Calculated properties

When Ag₂In [P6₃/mmc, #194] is calculated with optB88-vdW, the cell volume per atom is 20 Å³ per atom.
When hcp Pb [P63/mmc] is calculated with r2SCAN, the cell volume per atom is 31 Å³ per atom. Experimentally, it has a volume of 29.31 Å³/atom (diffraction).
When In2Ga5As7 [R3m] (+2% biaxial strain in the (0001) plane) is calculated with GFN1-xTB (tight binding), the cell volume per atom is 25 Å³ per atom.
We ran PBE on ScGaBi₂O₆ [R3, #146] (+0.8% uniaxial strain along [11-20]) and found that its cell volume per atom is 13 Å³ per atom.
We ran PBEsol on Ge₂SSe [R3̄m, #166] and found that its cell volume per atom is 20 Å³ per atom.
When MgZn₂O₃ [P3̄m1, #164] (+3% biaxial strain in the (0001) plane) is calculated with PBE+D3(BJ), the cell volume per atom is 10 Å³ per atom.
When NbN (niobium nitride) [Fm3̄m, #225] is calculated with r2SCAN, the cell volume per atom is 11 Å³ per atom. In the lab, it shows a volume of 10.57 Å³/atom (diffraction).
We ran GFN1-xTB (tight binding) on Al₃GaP₄ [P4̄3m, #215] and found that its cell volume per atom is 22 Å³ per atom.
When rhombohedral Sb [R-3m] (+1% biaxial strain in the (0001) plane) is calculated with PBE+D3(BJ), the cell volume per atom is 30 Å³ per atom. As measured, unstrained Sb (R-3m) has a volume of 30.14 Å³/atom (diffraction).
When SnSiGe₂ [P3m1, #156] (at 6 GPa) is calculated with PBE, the cell volume per atom is 24 Å³ per atom.
When Pb4SSe3 [Imma] is calculated with GFN1-xTB (tight binding) (remark: doubtful: the cells may differ in a second way, such as a distortion that only some of them made, so their differences needn't come from the stated change), the cell volume per atom is 25 Å³ per atom.
When Pd₃Ni₃GeSi₂ [P6̄, #174] (-1% biaxial strain in the (0001) plane) is calculated with WC, the cell volume per atom is 13 Å³ per atom.
When Pb3Zr2S7 [I4/mmm] is calculated with PBEsol, the cell volume per atom is 24 Å³ per atom.
When CoNiSi [P6₃/mmc, #194] is calculated with PBEsol, the cell volume per atom is 10 Å³ per atom.
When NaSnSb [P6₃mc, #186] is calculated with PBE, the cell volume per atom is 33 Å³ per atom.
When BaSi2 [I41/amd] is calculated with CHGNet 0.3.0 (machine-learned potential), the cell volume per atom is 26 Å³ per atom. As measured, BaSi2 (P-3m1) has a volume of 25.20 Å³/atom (diffraction).
When WMoAl10 [P312] is calculated with LDA, the cell volume per atom is 15 Å³ per atom.
When hexagonal cesium cadmium bromide (-0.5% uniaxial strain along [0001]) is calculated with PBEsol, the cell volume per atom is 34 Å³ per atom. When unstrained CsCdBr3 (P63mc) is measured, the volume is 34.87 Å³/atom (293 K, diffraction).
We ran LDA on MnBi (manganese bismuth) [P6₃/mmc, #194] (at 3 GPa) and found that its cell volume per atom is 20 Å³ per atom. As measured, MnBi (P63/mmc) at ambient pressure has a volume of 24.50 Å³/atom (diffraction).
When Al₇PAs₆ [Imm2, #44] (+1% biaxial strain in the (001) plane) is calculated with PBE, the cell volume per atom is 23 Å³ per atom.
When Li2PdO2 [Immm] (-1.5% uniaxial strain along [010]) is calculated with r2SCAN+rVV10, the cell volume per atom is 10 Å³ per atom. In experiments on unstrained Li2PdO2 (Immm), the volume is 10.41 Å³/atom (diffraction).
When LaIr₅ [P6/mmm, #191] is calculated with vdW-DF-C09, the cell volume per atom is 18 Å³ per atom. Measurements on it find a volume of 17.63 Å³/atom (diffraction).
We ran PET-OMat-S (machine-learned potential) on CuPt-ordered Ga₂PAs (-0.75% biaxial strain in the (11-20) plane) and found that its cell volume per atom is 22 Å³ per atom.
When TaNbN [Cm, #8] (+1.5% biaxial strain in the (001) plane) is calculated with PET-OMAD-S (machine-learned potential), the cell volume per atom is 13 Å³ per atom.
When MoReSn2S8 [P3m1] (-1.5% biaxial strain in the (0001) plane) is calculated with PBE+D3(BJ), the cell volume per atom is 19 Å³ per atom.
We ran r2SCAN on Mo₃Sb₇ (molybdenum antimonide) [Im3̄m, #229] (at 2 GPa) and found that its cell volume per atom is 22 Å³ per atom.
We ran PBEsol on In₂AlAs₃ [P3m1, #156] (-2.4% uniaxial strain along [11-20]) and found that its cell volume per atom is 26 Å³ per atom.
When Si₃Ge₂Sn [P3m1, #156] is calculated with GFN1-xTB (tight binding), the cell volume per atom is 24 Å³ per atom.
We ran r2SCAN on GaAl₂P₂Sb [P3m1, #156] and found that its cell volume per atom is 23 Å³ per atom.
When SrAl2PbO6 [P4/mmm] (at 3 GPa) is calculated with r2SCAN, the cell volume per atom is 11 Å³ per atom.
When MoFeCo₂P₂ [P6̄2m, #189] (+2% uniaxial strain along [0001]) is calculated with PBE, the cell volume per atom is 12 Å³ per atom.
When BaAl2ZrO6 [R32] (at 6 GPa) is calculated with LDA, the cell volume per atom is 10 Å³ per atom.